Computed values

A (11-20)-cut slab of InAl2NAs2 (about 8 Å thick (on the ordered crystal's own axes), with P for the outermost As) was studied in PBEsol+D3(BJ)-ATM+SOC, where its theoretical minimum direct band gap equals 0.885 eV.
LaOH [R-3m] was studied in HISS, where its theoretical minimum direct band gap equals 5.345 eV.
Within r2SCAN meta-GGA, the (010) facet of CdZnSeTe [Cc] (12.9 Å film) is found to have a theoretical minimum direct band gap of 1.822 eV.
Within HISS, the (100) surface of ZrNbNO3 [P21] (14.9 Å film) is found to have a theoretical minimum direct band gap of 4.499 eV.
Within DFT (PBEsol), the (010) facet of Cd4HgTe5 [Cm] (4.6 Å film) is found to have a theoretical minimum direct band gap of 1.815 eV. Experiment gives bulk Cd4HgTe5 (alloy, F-43m) a band gap of 1.05 eV (300 K, optical transmission).
Nb3TeI7 [P3m1] was studied in HSE12s, where its theoretical minimum direct band gap equals 1.165 eV.
Within HSE06 hybrid DFT, the (010) facet of CdZn4S2Te3 [Cm] (4.2 Å film) is found to have a theoretical minimum direct band gap of 3.347 eV.
Within HSEsol, the (010) facet of BaMg2S3 [Immm] (7.7 Å film) is found to have a theoretical minimum direct band gap of 2.452 eV.